formula & symmetry & case & method & result & experiment \\
\hline
NbPt₂ & Immm & (001) biaxial strain, ε = -1.6% & r2SCAN+SOC & volume 15.5 Å³/atom & unstrained NbPt2 (Immm): volume = 15.60 Å³/atom (diffraction) \\
Mn₂AlB₂ MAB phase & - & [100] axis strained uniaxially by +2% & DFT-LDA & magnetic moment 0.11 μB/atom & - \\
CaAuLi & Imm2 & - & PET-OMAD-S (machine-learned potential) & volume 21.2 Å³/atom & - \\
Rb₄TlBr₅ & I4 & - & DFT (r2SCAN) & volume 40.6 Å³/atom & - \\
Mg3Au3Ge & R-3m & - & DFT (r2SCAN) & density of states within about 0.2 eV of the Fermi level 0.320 states/eV per atom & - \\
Cd3Zn4Se7 & R3m & +2% biaxial strain in the (0001) plane & hybrid DFT (HSE06) & calculated smallest direct gap 1.712 eV; energy relative to the unstrained cell 6.365 meV/atom; mean in-plane stress, positive in tension 1.947 GPa & - \\
TlMgAlI₂Br₄ & C2 & - & PET-OMAD-S+D3(BJ) (machine-learned potential) & bulk modulus 23 GPa & - \\
ScPdCoIn & F4̄3m & - & rev-vdW-DF2+SOC & density of states within about 0.2 eV of the Fermi level 0.559 states/eV per atom; largest spin moment on one atom 0.924 μB; largest orbital moment on one atom, in size 0.067 μB & - \\